C3H7O5P (P21/c): theory against experiment

### Volume
| source | value | notes |
|---|---|---|
| r2SCAN+rVV10 | 8.87 Å³/atom | calculated |
| experiment | 9.56 Å³/atom | 296 K, diffraction |